LaFeCuAl5 (space group C2) was studied in DFT-PBEsol, where its cell volume per atom equals 17 Å³/atom.
Within DFT-PBEsol, V3WAl2C2 (space group P3m1) is found to have an electronic DOS in a window of about ±0.4 eV centered on the Fermi energy of 0.557 states/eV per atom.
Substitutional O on the F site (OF) in SrHF (space group P4/nmm) (1 in 8) was studied in B3LYP, where its calculated maximum bandgap in the neighbourhood of the Fermi energy equals 3.434 eV, its calculated HOMO-LUMO energy gap ΔEHL equals 0.738 eV, its total magnetic moment per cell equals 1 μB and its largest local spin magnetic moment μ_spin equals 0.408 μB.
the CdHg4SeTe4(010) surface (space group Imm2) (9.1 Å film) was studied in TM (remark: doubtful: it includes the strain energy of another functional's geometry), where its E_surf equals 0.2 J/m².
Within hybrid DFT (HSE06), substitutional Ge on the Sb site (GeSb) (site 1 of 2) in In6AlP5Sb2 (space group P1) (1 in 4) (remark: doubtful: it includes the strain energy of another functional's geometry) is found to have a substitutional energy of 0.9 eV.
ZrCoBi (space group F-43m) was studied in DFT-PBEsol, where its polycrystalline longitudinal elastic wave velocity vl equals 4.691 km s⁻¹, its polycrystalline transverse sound velocity equals 2.601 km s⁻¹ and its Debye temperature ΘD from the average sound velocity equals 321.6 K. Experiment gives ZrCoBi (F-43m) a longitudinal speed of sound of 4.613 km/s (polycrystal, 295 K, ultrasonic speeds of sound), a transverse speed of sound of 2.558 km/s (polycrystal, 295 K, ultrasonic speeds of sound) and a Debye temperature of 314 K (polycrystal, 295 K, from elastic constants, ultrasonic speeds of sound).
RbY2TlS4 (space group P-6m2) was studied in hybrid DFT (HSE06), where its calculated bandgap equals 2.8 eV.
RbAuSeS2 (space group C2/c) was studied in DFT-PBEsol, where its incompressibility equals 15 GPa.
Within DFT (r2SCAN), Au2Sn3 (space group R-3c) is found to have a calculated bandgap of 0.0 eV.
Within MN15, neutral antisite Na on the La sublattice (NaLa) in NaSr2LaS4 (space group P2/m) (32-atom cell) (remark: doubtful: the run may have ended in a false, metastable or unconverged electronic or spin state) is found to have a calculated maximum bandgap in the neighbourhood of the Fermi energy of 2.467 eV, a total magnetic moment per cell of 0.500 μB and a largest local spin magnetic moment μ_spin of 0.205 μB.
the Ta4W5(101) surface (space group I4/mmm) (6.1 Å film) was studied in r2SCAN+SOC, where its electronic DOS in a window of about ±0.2 eV centered on the Fermi energy equals 0.843 states/eV per atom.
Within PET-MAD-S 1.6 (machine-learned potential), the Ta2Mo5(101) surface (space group I4/mmm) (9.4 Å film) is found to have an E_surf of 3.4 J/m².
Substitutional Ag on the Hf site (AgHf) in HfCoSi (space group Pnma) (1 in 8) was studied in vdW-DF-C09 (remark: doubtful: it includes the strain energy of another functional's geometry), where its substitutional energy equals 2.6 eV.
Substitutional Cr on the Mn site (CrMn) in BaMnNiP2 (space group I-4m2) (1 in 5) was studied in DFT-PBEsol, where its substitutional energy equals 0.2 eV.
Within r2SCAN+rVV10, substitutional Zn on the Li site (ZnLi) (site 2 of 2) in Li2CaHfF8 (space group I-4) (1 in 4) is found to have a substitutional energy of 5.2 eV.
Substitutional Ti on the Hf site (TiHf) (14-fold site) in Hf3P (space group I-4) (8.33% Ti) was studied in DFT (r2SCAN), where its unit-cell parameter a equals 10.67 Å, its unit-cell parameter c equals 5.256 Å, its avg. dopant–NN distance equals 2.614 Å and its ΔV_atom/V_atom equals -1.334 %.